Pd2Al (No. 62); EAM (force field) (remark: doubtful: it relaxed to a cell whose proportions differ from the given one's by over 8%); mean atomic volume 15 Å3/atom
CsCl-type USb; PBEsol; mean atomic volume 25 Å3/atom [expt.: USb (Fm-3m): volume = 29.45 Å³/atom (diffraction)]
Mn4Ir3PtSn4 (No. 215), spin-parallel state; r2SCAN; mean atomic volume 20 Å3/atom
Cd2Hg3ZnS6 (No. 156); r2SCAN; mean atomic volume 25 Å3/atom
AlB2N3 (C2/m), at 0.5 GPa; r²SCAN+rVV10; mean atomic volume 10 Å3/atom
ZrGeO4 (No. 141); rigid-ion Morse (force field); mean atomic volume 12 Å3/atom [expt.: ZrGeO4 (I41/a): volume = 10.41 Å³/atom (diffraction)]
Co2PdFe4 (I4mm), -0.8% biaxial strain in the (110) plane; EAM (force field); mean atomic volume 12 Å3/atom
Sr2ZrNbO6 (No. 87); PBEsol; mean atomic volume 13 Å3/atom
Mg3BN3 (P4/mmm), -2% biaxial strain in the (001) plane; HSE06; mean atomic volume 10 Å3/atom [expt.: unstrained Mg3BN3 (P63/mmc): volume = 12.46 Å³/atom (diffraction)]
Hf2IrPtCu2Al2 (No. 115); r2SCAN; mean atomic volume 15 Å3/atom
ordered PtS1.5Te0.5 (No. 2), at 2 GPa; OFR2; mean atomic volume 19 Å3/atom
Ca2Ni6SnC (No. 166), (0001)-plane biaxial strain: +1.2%; r2SCAN; mean atomic volume 15 Å3/atom
NaMnO2 (No. 13), under uniaxial strain of -1.5% in the [001] direction; PET-OMat-S (machine-learned potential); mean atomic volume 11 Å3/atom [expt.: unstrained NaMnO2 (C2/m): volume = 10.70 Å³/atom (diffraction)]
Ta3W3Ti2 (No. 71), at 8 GPa; PET-OMAD-S (machine-learned potential); mean atomic volume 16 Å3/atom
Ge4SOTe2 (Fmm2); r2SCAN; mean atomic volume 27 Å3/atom
PbMn5S6 (No. 156); PET-OMat-S (machine-learned potential); mean atomic volume 24 Å3/atom